alpha-CdSO4, In_Cd center, 1 out of 4 / r2SCAN meta-GGA (remark: doubtful) / net spin moment of the cell 0.397 μB / largest spin moment on one atom 0.196 μB
orthorhombic V2O5 [Pmmn] / DFT (PBEsol) / formation energy -2.34 eV/atom; vs experiment: formation enthalpy = -373 kcal/mol (298 K)
orthorhombic BaH2(100), thickness t = 6.6 Å / DFT (PBEsol) / surface energy 0.44 J/m2
Ge2 Si1 Sn1 [I2_12_12_1] / PET-MAD-S 1.6 (machine-learned potential) / energy of mixing from SiGe3 and Sn3Si in the P-4m2 structure 22.63 meV/atom
Ga1 In1 S3 [R32] / HSE06@PBE / calculated smallest direct gap 1.193 eV; vs experiment: Ga1 In1 S3 (P61): band gap = 2.73 eV (imaging spectroscopic ellipsometry)
Rb2CdHgF6 [Fm-3m] / DFT (PBE) (remark: doubtful: the cell and its end members may not have kept one structure) / energy of mixing from RbCdF3 and RbHgF3 in the Pm-3m structure 2.018 meV/atom
IrSn2 [Fm-3m] / DFT (PBE) / lattice constant a 6.439 Å; vs experiment: a = 6.34 Å (fluorite, 298 K)
Ag9In2Sn [P2/m], Cu substituting for Ag (site 4 of 4), 1 in 18 / DFT (PBE) (remark: doubtful: it includes the strain energy of another functional's geometry) / substitution energy 0.35 eV